Simulation summary

According to PBEsol, trigonal CSi3 (P3m1) has a DOS near E_F (about ±0.2 eV) of 0.193 states/eV per atom.
At the PBEsol level, hexagonal FeRhGe (P-62m) (+6.75% shear deformation between [11-20] and [1-100]) shows a DOS near E_F (about ±0.2 eV) of 0.713 states/eV per atom, a spin polarisation in the vicinity of the Fermi level of -60.73 %, a maximum spin magnetic moment on a single atom of 2.691 Bohr magnetons, a strain energy of 10.22 meV atom⁻¹ and a tangential stress of 3.457 GPa.
At the PBEsol level, CsCl-type LiAg shows a DOS near E_F (about ±0.2 eV) of 0.293 states/eV per atom and a T_m of 646.0 K.
At the LDA level, orthorhombic TaV2CN2 (Amm2) ((001) in-plane biaxial strain of -1.6%) shows a DOS near E_F (about ±0.2 eV) of 0.579 states/eV per atom.
According to r²SCAN, monoclinic Bi7As3 (Cm) (remark: doubtful) has a DOS near E_F (about ±0.2 eV) of 0.107 states/eV per atom.
Experimentally, NiSi2 (Fm-3m) at ambient pressure has a plasma energy of 4.6 eV. At the PBE level, CaF2-type NiSi2 (pressure: 4 GPa) shows a DOS near E_F (about ±0.2 eV) of 0.297 states/eV per atom, an average Fermi velocity of 6.712 10⁵ m/s, a Drude plasma energy ħω_p averaged over directions of 5.624 eV and a bulk resistivity × MFP, directional mean of 12.62 10⁻¹⁶ Ω m².
At the PBE level, a sheet of MoReSe4 (on the lattice of MoReS4) shows a DOS near E_F (about ±0.2 eV) of 0.367 states/eV per atom.
According to r²SCAN, B2 ZnY (Pm-3m) has a DOS near E_F (about ±0.2 eV) of 0.893 states/eV per atom and an average Fermi velocity of 3.925 10⁵ m/s.
At the LDA level, Cd4CoSe5 (R3m) (at 2 GPa) shows a DOS near E_F (about ±0.2 eV) of 0.422 states/eV per atom, a spin polarisation in the vicinity of the Fermi level of -60.22 % and a maximum spin magnetic moment on a single atom of 2.050 Bohr magnetons.
According to LAK, monoclinic AgS (C2/c) has a DOS near E_F (about ±0.2 eV) of 0.357 states/eV per atom and an average Fermi velocity of 5.876 10⁵ m/s.
At the PBE level, monoclinic IrNi3Ge2Si2 (Pm) (+4.5% equibiaxial strain in (100), other strain components zero) shows a DOS near E_F (about ±0.2 eV) of 0.393 states/eV per atom, a strain energy of 50.47 meV atom⁻¹ and an avg. in-plane stress (+ = tension) of 11.56 GPa.
At the revTPSS level, orthorhombic AsSbSeTe2 (Imm2) shows a DOS near E_F (about ±0.2 eV) of 0.543 states/eV per atom.
Experimentally, CoPd (phase not stated) has an ordered moment of 2 μB (for Co, neutron diffraction). At the revTPSS level, CoPd (P-6m2) shows a DOS near E_F (about ±0.2 eV) of 0.954 states/eV per atom, an average Fermi velocity of 3.539 10⁵ m/s, a spin polarisation in the vicinity of the Fermi level of -71.66 % and a maximum spin magnetic moment on a single atom of 1.930 Bohr magnetons.
According to r²SCAN, tetragonal RuCoAl2 (P4/mmm) has a DOS near E_F (about ±0.2 eV) of 0.467 states/eV per atom and an average Fermi velocity of 4.574 10⁵ m/s.
At the PBEsol level, Pt2GeSi (P21/m) shows a DOS near E_F (about ±0.2 eV) of 0.240 states/eV per atom.
At the PBE level, cubic EuO (Fm-3m) (uniaxial [111] strain of -0.5%) (remark: doubtful) shows a DOS near E_F (about ±0.2 eV) of 0.723 states/eV per atom and a spin polarisation in the vicinity of the Fermi level of 83.58 %.
At the PW91 level, monoclinic Ti3NiSi4 (Pm) shows a DOS near E_F (about ±0.2 eV) of 0.488 states/eV per atom.
At the PW91 level, tetragonal CrTiCN (P4/mmm) (remark: not the ground state) shows a DOS near E_F (about ±0.2 eV) of 0.586 states/eV per atom, an average Fermi velocity of 3.390 10⁵ m/s, a spin polarisation in the vicinity of the Fermi level of 46.20 % and a maximum spin magnetic moment on a single atom of 1.822 Bohr magnetons.
According to r²SCAN, monoclinic Pd3Pt2NiSi3 (Pm) has a DOS near E_F (about ±0.2 eV) of 0.206 states/eV per atom.
At the r²SCAN level, rhombohedral ordered GaAs0.5Sb0.5 (R3m) (uniaxial [0001] strain of +4.5%) shows a DOS near E_F (about ±0.2 eV) of 0.022 states/eV per atom, a strain energy of 18.58 meV atom⁻¹ and a uniaxial stress (tension positive) of 5.003 GPa.
When NiFe (alloy, Fm-3m) is measured, the ordered moment is 2.6 μB (for Fe, neutron diffuse scattering). At the PBE level, hexagonal NiFe (P-6m2) shows a DOS near E_F (about ±0.2 eV) of 0.887 states/eV per atom, an average Fermi velocity of 3.263 10⁵ m/s, a spin polarisation in the vicinity of the Fermi level of -45.38 % and a maximum spin magnetic moment on a single atom of 2.438 Bohr magnetons.
According to WC, rhombohedral Co3PdSi4 (R3) (+2% equibiaxial strain in (10-10), other strain components zero) has a DOS near E_F (about ±0.2 eV) of 0.443 states/eV per atom, a strain energy of 13.79 meV atom⁻¹ and an avg. in-plane stress (+ = tension) of 8.871 GPa.
According to r²SCAN, C15 ZrV2 (at the lattice parameters of ZrMo2) has a DOS near E_F (about ±0.2 eV) of 2.724 states/eV per atom.
At the PBE level, tetragonal Lu2NiSiS6 (P4/mmm) (at the lattice parameters of La2NiSiS6) shows a DOS near E_F (about ±0.2 eV) of 0.406 states/eV per atom.